Calculated properties

Calculations on B$_6$N$_5$P (R32, No. 155) (under an applied pressure of 2 GPa) with rev-vdW-DF2 yield a calculated minimum vertical band gap of 1.852 eV.

Calculations on SrSnHf$_2$O$_6$ (P4/mmm, No. 123) (under an applied pressure of 2 GPa) with DFT (PBEsol) yield a calculated minimum vertical band gap of 3.004 eV.

Calculations on TiSiO$_4$ (P2, No. 3) with WC yield a calculated minimum vertical band gap of 3.877 eV.

Calculations on BeBrCl (Ima2, No. 46) (+2% [001] uniaxial strain, lateral dimensions fixed) with HSE06@PBE yield a calculated minimum vertical band gap of 7.031 eV.

Calculations on Sr2HfZrO6 (Fm-3m) with DFT (r2SCAN) yield a calculated minimum vertical band gap of 4.075 eV.

With HSE06@PBE, we obtain for ordered W$_{0.5}$Mo$_{0.5}$SSe (P3m1, No. 156) (+2% equibiaxial strain in (0001)) a calculated minimum vertical band gap of 1.434 eV. When W0.5Mo0.5SSe (alloy, P63/mmc) is measured, the optical gap is 1.74 eV (nanostructure, UV-Vis absorbance).

With PBE0@PBE, we obtain for ordered Ga$_{0.5}$Al$_{0.5}$As$_{0.5}$Sb$_{0.5}$ (R3m, No. 160) a calculated minimum vertical band gap of 1.446 eV.

With HSE06@PBE, we obtain for Rb$_4$CdAsP (R3m, No. 160) a calculated minimum vertical band gap of 1.299 eV.

With GW (G0W0@PBEsol), we obtain for 4H-SiC (-1.5% equibiaxial strain in (0001)) a calculated minimum vertical band gap of 4.272 eV. Measurements on unstrained SiC (3C, F-43m) find a smallest direct gap of 6.0 eV (298 K).

With HSE06@PBE, we obtain for PbGeO$_2$ (Cm, No. 8) a calculated minimum vertical band gap of 2.405 eV.

Calculations on CaZrO$_2$I$_2$ (P4mm, No. 99) with HSE06@PBE yield a calculated minimum vertical band gap of 3.583 eV.

Calculations on ordered YSc$_{0.5}$In$_{0.5}$N$_2$ (P2/m, No. 10) with revPBE yield a calculated minimum vertical band gap of 0.821 eV.

With HSE06@PBE, we obtain for CdAl$_2$Se$_2$Te$_2$ (C2, No. 5) (+3% equibiaxial strain in (001)) a calculated minimum vertical band gap of 2.189 eV.

Calculations on cubic CsSnBr$_3$ (Pm$\bar{3}$m, No. 221) with GW (G0W0@PBE) yield a calculated minimum vertical band gap of 0.829 eV.

With HSE03, we obtain for KScTi$_2$O$_6$ (I$\bar{4}$2m, No. 121) (under an applied pressure of 12 GPa) a calculated minimum vertical band gap of 3.435 eV.

Calculations on Mg$_5$CdO$_6$ (C2/m, No. 12) (+0.75% equibiaxial strain in (001)) with HSE06@PBE yield a calculated minimum vertical band gap of 4.469 eV.

Calculations on K$_2$PbGeO$_4$ (C2, No. 5) with PBE0@PBE yield a calculated minimum vertical band gap of 5.008 eV.

Calculations on AuBr (P42/ncm) (-2.4% biaxial strain in the (001) plane) with r2SCAN+D3(BJ) yield a calculated minimum vertical band gap of 1.742 eV.

Calculations on CaMgFeH$_6$ (F$\bar{4}$3m, No. 216) ((110)-plane biaxial strain: +1.5%, cell clamped out of plane) with DFT (PBEsol) yield a calculated minimum vertical band gap of 1.501 eV.

With hybrid DFT (HSE06), we obtain for Cd$_3$S$_2$Te (P3m1, No. 156) a calculated minimum vertical band gap of 0.692 eV.

With HSE06@PBE, we obtain for Sn$_3$PtS$_6$Se$_2$ (Cm, No. 8) (under an applied pressure of 1 GPa) a calculated minimum vertical band gap of 1.441 eV.

With HSE06@PBE, we obtain for ordered Sn$_{0.5}$Si$_{0.5}$O$_2$ (P2$_1$/c, No. 14) (under an applied pressure of 2 GPa) a calculated minimum vertical band gap of 4.075 eV.

With HSE06@PBE, we obtain for spinel Si$_3$N$_4$ a calculated minimum vertical band gap of 4.790 eV. In the lab, it shows a band gap of 4.8 eV (cubic spinel, powder, soft X-ray absorption and emission spectroscopy).

Calculations on SnO$_2$ (Fd$\bar{3}$m, No. 227) with GLLB-SC yield a calculated minimum vertical band gap of 4.855 eV. In experiments on SnO2 (P42/mnm), the band gap is 3.6 eV (300 K, optical).